a hydrogen-like model (on r2SCAN+rVV10's band mass) predicts that a B dopant on a Zn site in Zn4TeSe3 (R3m) (remark: a hydrogen-like estimate) has a HSE06 donor ionization energy of 0.02 eV and a HSE06 trap depth of the deepest defect level, relative to the nearest band edge of 0.02 eV.

r2SCANh gives triclinic NiW$_{23}$N$_{48}$ (No. 1) a net magnetization of 0.06 Bohr magnetons per atom.

HSE06 with spin-orbit coupling where it matters, at 300 K predicts that monoclinic BiInO$_{4}$ (No. 13) (carriers: electrons) has a HSE06 electron DOS mass of 0.16 m_e.

the study of adsorption in HSE06 (starting from r2SCAN's structures) gives the (01-12) surface of MgCN2 (R-3m) an E$_{ads}$(O) from HSE06 of 3.47 eV and an E$_{ads}$(S) from HSE06 of 1.79 eV.

r²SCAN predicts that a Be interstitial defect (Be$_{i}$) in cubic YZr$_{3}$N$_{4}$ (No. 221) has a single-atom beryllium binding energy in the host of -4.66 eV, an effective volume of one added beryllium atom of 9.0 Å³ and a Be-induced change in net cell magnetic moment (one atom added) of 0.00 Bohr magnetons.

r²SCAN gives the (30$\bar{3}$1) surface of hexagonal Ti$_{6}$GaGe (No. 187) an E$_{surf}$ of 2.02 J/m^2.

r²SCAN gives cubic MnPt$_{6}$Sb (No. 225) a largest atomic magnetic moment of 4.26 Bohr magnetons, a magnetization of 0.00 T, a Fermi-level spin polarization magnitude of 0.00 % and an energy by which FM order is favored over the best competing order of -45 meV per magnetic atom.

the study of adsorption in HSE06 (starting from r2SCAN's structures) predicts that the (010) surface of Ho2Ni2Bi (Cmmm) has an adsorption energy E$_{ads}$ of OH calculated with the HSE06 hybrid functional of -1.69 eV, an E$_{ads}$(Cl) from HSE06 of -2.15 eV and an atomic chlorine adsorption energy minus OH adsorption energy with the HSE06 hybrid functional of -0.461 eV.

r²SCAN gives CaPd2Sb (Pnma) a net magnetization of 0.00 Bohr magnetons per atom.

a calculation of effective masses (r2SCAN on HSE06's structure, without spin-orbit coupling) gives tetragonal ZnAl$_{2}$GeN$_{4}$ (No. 121) a m*$_{DOS}$,e of 0.28 m_e, a hole density-of-states effective mass of 3.45 m_e, an average effective mass of holes of 1.22 m_e, a smallest splitting between the lowest and next conduction bands near the conduction band minimum of 0.71 eV, a lightest principal electron mass of 0.26 m_e and a m*$_{e}$ along the heaviest axis of 0.34 m_e.

r2SCAN+rVV10, without spin-orbit coupling, over all directions gives orthorhombic RbY$_{2}$CuS$_{4}$ (No. 63) a m$_{e}$* of 0.67 m_e.

a search for surface states (r2SCAN+rVV10) gives orthorhombic CdIn$_{2}$GeN$_{4}$ (No. 31) (remark: may differ on a face or cut of like energy) a computed energy range of the band gap covered by surface states of 0.33 eV, a computed in-gap extent of occupied surface states above the bulk VBM of 0.33 eV and a computed band gap narrowing due to unoccupied surface states of 0.00 eV.

r²SCAN predicts that rhombohedral Y$_{2}$AlTe (No. 166) has a net magnetization of 0.00 Bohr magnetons per atom.

r2SCAN+rVV10 predicts that triclinic Ca$_{4}$ZrN$_{4}$ (No. 2) has a net magnetization of 0.00 Bohr magnetons per atom.

r²SCAN predicts that the (11$\bar{2}$0) surface of rhombohedral Hf$_{5}$Sn$_{2}$ (No. 166) has an E$_{surf}$ of 1.41 J/m^2.

r²SCAN predicts that cubic Mn$_{3}$Co$_{4}$Al (No. 229) has an E$_{form}$ of -0.23 eV atom⁻¹.

r2SCAN+rVV10 predicts that the (010) surface of orthorhombic Cu$_{2}$GeSeS$_{2}$ (No. 44) has an E$_{surf}$ of 0.58 J/m^2.

r2SCAN+rVV10 gives rhombohedral Cd$_{2}$TeS (No. 160) a particle flatness (Wulff model) of 1 and a Wulff-shape surface energy Σγ_hkl A$_{hkl}$/ΣA_hkl of 0.37 J/m^2.

r²SCAN predicts that Rb24Pb7BiF48 (P1) has a K$_{0}$ of 20 GPa.

r2SCAN+rVV10 gives cubic BiIrS (No. 198) a density ρ of 12.30 g/cm3, an energy relative to the most stable decomposition products of -44 meV per atom and a cohesive energy of 4.77 eV atom⁻¹. Measurements on it find a density of 12.41 g/cm³ (pyrite type, 298 K, ordered, X-ray density).

r2SCAN+rVV10 predicts that the (150) surface of orthorhombic TlAuBr$_{3}$ (No. 36) has an E$_{surf}$ of 0.27 J/m^2.

HSE predicts that monoclinic BiMoO$_{4}$ (No. 14) has a computed minimum vertical gap between the valence and conduction bands of 1.39 eV.

r²SCAN gives tetragonal Ag$_{2}$CuAsSe$_{4}$ (No. 121) an average volume per atom of 24.4 Å3/atom.

r2SCAN, against HSE06's band edges gives an Al interstitial defect (Al$_{i}$) in hexagonal BaSn$_{3}$O$_{4}$ (No. 190) a deepest defect level measured from the nearest band edge of 0.67 eV.

DD-RSH-CAM with spin-orbit coupling predicts that CuAu-I ordered InGaAs$_{2}$ (No. 115) has a computed smallest vertical gap relative to the band gap E$_{g}$, both from DD-RSH-CAM of 0.00 eV.

PET-MAD corrected by r2SCAN, by classical dynamics at 300 K predicts that orthorhombic Ca$_{2}$InN (No. 63) (temperature: 1000) has a linear expansion coefficient α at 300 K from MD with a DFT-corrected force field of 17.3 ppm/°C.

r2SCAN+rVV10 gives tetragonal LaPd$_{2}$Sb$_{2}$ (No. 129) an average volume per atom of 22.7 Å3/atom.

HSE gives hexagonal Zn$_{2}$AlO$_{2}$N (No. 186) an average volume per atom of 11.3 Å3/atom.

r²SCAN gives the (11$\bar{2}$0) surface of hexagonal BaAu$_{4}$Zn$_{6}$ (No. 187) a work function of 3.89 eV.

r²SCAN gives Zr6FeGa2 (P-62m) a K$_{0}$ of 104 GPa.

r2SCAN+rVV10 predicts that hexagonal CaTe (No. 194) has a K$_{0}$ of 42 GPa. When CaTe (Fm-3m) is measured, the bulk modulus is 42 GPa (powder).

r2SCAN, against HSE06's band edges gives Sb at the Zr position (Sb$_{Zr}$) in cubic ZrW$_{2}$O$_{8}$ (No. 198) a donor depth below E$_{c}$ of 1.83 eV, an acceptor level above the VBM of 3.36 eV and a deepest defect level measured from the nearest band edge of 1.83 eV.